formula; symmetry; system; theory; calculated VBM–CBM gap [eV]; lab value
EuCdGeSe4; Ama2; -; hybrid DFT (HSE06); 1.88; band gap 2.25 eV (orthorhombic)
PbCu2O2; C2/c; structure relaxed at the r²SCAN level; CAM-B3LYP; 4.49; band gap 1.7 eV (powder, optical measurement)